Computed values

compound & space group & system & measured & theory & remark & volume per atom [Å3/atom] \\
\hline
FeIr$_7$ & Fm$\bar{3}$m & pressurized to 20 GPa & - & r2SCAN meta-GGA & not the ground state & 13.4 \\
Hf$_2$RuN$_3$ & Immm & - & - & HSE06 hybrid DFT & - & 11.0 \\
ordered Cs$_{0.25}$K$_{0.25}$Rb$_{0.5}$MgSb & I4mm & - & - & HSE06 hybrid DFT & - & 34.4 \\
MoSi2-type Au$_2$Al & I4/mmm & +1% isotropic strain within the (001) plane & - & EAM (force field) & - & 17.5 \\
Cs$_2$TeO$_4$ & I4/mmm & - & - & r2SCAN meta-GGA & - & 18.2 \\
cadmoselite (CdSe) & - & - & volume 28.05 Å³/atom (diffraction) & PET-OMAD-S (machine-learned potential) & - & 28.2 \\
LaIn2 & Imma & - & - & PET-OMAD-S (machine-learned potential) & - & 27.5 \\
Na$_2$LaBiTe$_4$ & P2/m & - & - & PET-MAD-S 1.6 (machine-learned potential) & - & 33.7 \\
BaLa$_3$Al$_8$ & P3m1 & - & - & r2SCAN+SOC & - & 23.2 \\
MgO & R3m & - & MgO (Fm-3m): volume 9.35 Å³/atom (300 K, diffraction) & r2SCAN+rVV10 & - & 11.8 \\
Na3Ca3AsSb2 & P-62m & - & - & r2SCAN meta-GGA & - & 27.4 \\
AlBN$_2$ & Pmn2$_1$ & pressurized to 4 GPa & - & DFT (PBEsol) & - & 7.9 \\
CdSnSiO$_5$ & C2/c & -2.4% strain applied along the [001] axis & - & r2SCAN+SOC & - & 12.0 \\
LaNiGe3 & I4mm & - & - & HSE06 hybrid DFT & - & 18.7 \\
Ge2N2S & I4/mmm & - & - & r2SCAN+SOC & - & 15.6 \\
PdNiCuGa & I$\bar{4}$m2 & - & - & rMS-RPBEl & - & 12.6 \\
Nb3W2Mo & P2/m & +0.75% uniaxial strain along [001] & - & PET-OMat-S (machine-learned potential) & - & 17.1 \\
KAgF6 & R-3m & at 4.5 GPa & - & PET-MAD-S 1.6+D3(BJ) (machine-learned potential) & - & 12.8 \\
Mg$_2$CuGaSe$_4$ & I$\bar{4}$2m & +0.8% strain applied along the [110] axis & - & PET-OMat-S (machine-learned potential) & - & 24.8 \\
Zr$_2$TiSSe$_5$ & Cm & pressurized to 0.5 GPa & - & DFT-LDA & - & 21.8 \\
PtPd2Al & I4/mcm & - & - & MACE-MPA-0 (machine-learned potential) & - & 15.1 \\
Cr$_3$N$_2$ & R$\bar{3}$m & - & - & SCAN+rVV10 & - & 8.7 \\
B1 ZnTe & - & - & ZnTe (F-43m): volume 28.22 Å³/atom (diffraction) & PET-OMAD-S (machine-learned potential) & - & 22.7 \\
Ti$_3$Te$_4$ & R$\bar{3}$m & - & - & r2SCAN+rVV10 & - & 26.3 \\